Computed values

Calculations on AlB4N5 in R3m, rhombohedral (-1% equibiaxial strain in (0001)) with r2SCAN meta-GGA yield a length of lattice vector a of 2.645 Å, a c-axis lattice parameter of 32.93 Å, a mass density of 3.502 g/cc, a mean NN distance of 1.568 Å, a shortest Al–X distance (X in the first shell) of 1.730 Å and a first-shell Al bond distance (max.) of 1.883 Å.
Calculations on Ba2Tl2O5 in Ima2, orthorhombic (-1.2% equibiaxial strain in (001)) with DFT (PBEsol) yield a calculated E_gap of 0.0 eV.
Measurements on MgSiO3 (enstatite, Pbca) find a band gap of 8.8 eV (300 K, normal-incidence specular reflectance). With HSE06 hybrid DFT, we obtain for MgSiO3 in C2/m, monoclinic a calculated minimum direct band gap of 6.884 eV.
Calculations on KNaLi2Se2 in P4mm with DFT (PBEsol) yield a cell volume per atom of 22 Å³ per atom.
Calculations on TaNb2Ru3Ni3Cu3 in P-1 with SevenNet-0 (machine-learned potential) (remark: doubtful: it relaxed to a cell whose proportions differ from the given one's by over 8%) yield a bulk modulus B of 185 GPa.
Calculations on CaNb2Ru3 in P4/mmm, tetragonal with r2SCAN meta-GGA yield an intrinsic resistivity at 300 K of 31 μΩ·cm.
With HSE06 hybrid DFT, we obtain for La2Mn2O3Te2 in I4/mmm, tetragonal (-2.4% equibiaxial strain in (100)) (remark: doubtful: the result may have an error that comes from the set-up or the analysis) a maximum local spin moment of 4.253 μB.
With BEEF-vdW, we obtain for Ru2Pt3 in R-3m (+1.6% biaxial strain in the (0001) plane) a calculated E_gap of 0.0 eV.
In experiments on VRh (P4/mmm), the volume is 13.58 Å³/atom (diffraction). With HSE12, we obtain for L10 VRh a cell volume per atom of 13 Å³ per atom.
With MACE-MPA-0 (machine-learned potential), we obtain for AlB2-type BaGa2 a ΔH_f of -0.5 eV atom⁻¹.
With OFR2, we obtain for Cu2AlSi2 in P-3m1, trigonal a N(E) within ~0.2 eV of E_F of 0.350 states/eV per atom.
With PET-OMat-S (machine-learned potential), we obtain for CaPd2AsP3 in Imm2 (+2.4% biaxial strain in the (001) plane) (remark: without LO-TO splitting) an ω_max(Γ) of 430 cm-1.
With MACE-MPA-0 (machine-learned potential), we obtain for MgLu3O in Pm-3m, cubic a frequency of the lowest Γ-point optical mode (negative values denote imaginary frequencies) of 80.85 cm-1.
With MACE-MPA-0 (machine-learned potential), we obtain for ZrIrCoAl in F-43m, cubic (-1.2% equibiaxial strain in (001)) (remark: without LO-TO splitting) an ω_max(Γ) of 292 cm-1.
Calculations on Al8NP7 in P-4m2, tetragonal with DFT (PBEsol) yield a ΔH_f of -0.6 eV atom⁻¹.
With HSE06 hybrid DFT, we obtain for CaZn3SeTeS2 in Pmm2, orthorhombic a Debye temperature from elastic wave velocities of 233.9 K.
With HSE06 hybrid DFT, we obtain for Ba2CrVSO5 in I4mm, tetragonal (remark: not the ground state) a cell volume per atom of 14 Å³ per atom.
With RPA@PBEsol, we obtain for MnFePd in I4mm, tetragonal (remark: not the ground state; doubtful: it includes the strain energy of another functional's geometry) a ΔH_f of -0.1 eV atom⁻¹.
With r2SCAN meta-GGA, we obtain for WMoRh6 in P-6m2 a length of lattice vector a of 5.463 Å, a c-axis lattice parameter of 4.340 Å, a mass density of 13.29 g/cc and a mean NN distance of 2.681 Å.
Calculations on ScAgTe2 in P-4m2 with TPSSh (remark: doubtful: it includes the strain energy of another functional's geometry) yield a total energy with respect to the P-3m1 structure of 83.17 meV/atom.
Calculations on IrRh3 in Pm-3m with DFT (PBEsol) yield a cell volume per atom of 14 Å³ per atom.
Calculations on Sc3Sb2Se in Immm, orthorhombic (uniaxial [100] strain of -3.6%) with r2SCAN+SOC yield a N(E) within ~0.2 eV of E_F of 0.362 states/eV per atom, a strain energy E_s of 9.780 meV/atom and an applied uniaxial stress (σ > 0 for tension) of -3.692 GPa.
Calculations on KIrSe2 in R3m, rhombohedral with HSE06 hybrid DFT yield a calculated E_gap of 1.9 eV.
Calculations on TiCo2Al2 in I4/mmm, tetragonal (at 6 gigapascals) with DFT-LDA yield a magnetic moment of 0.5 μB/atom.
With SevenNet-0 (machine-learned potential), we obtain for CrNi5 in F-43m, cubic (remark: not the ground state) a longitudinal sound velocity v_l (polycrystalline) of 5.459 km/s, an isotropic aggregate V_S of 2.679 km/s and a Debye temperature from elastic wave velocities of 396.1 K.
Calculations on Mg4CuSi in I422, tetragonal with DFT (PBEsol) yield a ΔH_f of -0.1 eV atom⁻¹.
With SevenNet-0 (machine-learned potential), we obtain for CdHg2Zn2S5 in R3m, rhombohedral a frequency of the lowest Γ-point optical mode (negative values denote imaginary frequencies) of 23.52 cm-1.
Calculations on RuIr2 in P-3m1, trigonal with PBEsol+SOC yield a N(E) within ~0.2 eV of E_F of 0.914 states/eV per atom.
With WC, we obtain for NiAg8 in I4/mmm a cell volume per atom of 16 Å³ per atom.
Experiment gives unstrained MoO3 (Pnma) a static permittivity of 17 (at 1 kHz). Calculations on β′-MoO3 in P21/c (-2% biaxial strain in the (001) plane) with r2SCAN meta-GGA yield a static relative permittivity of 46.
With r2SCAN meta-GGA, we obtain for Cd3Hg2Zn3S8 in P3m1 a frequency of the lowest Γ-point optical mode (negative values denote imaginary frequencies) of 16.70 cm-1.
With r2SCAN+D3(BJ), we obtain for Nb2CSe2 in R-3m, rhombohedral a ΔH_f of -0.9 eV atom⁻¹.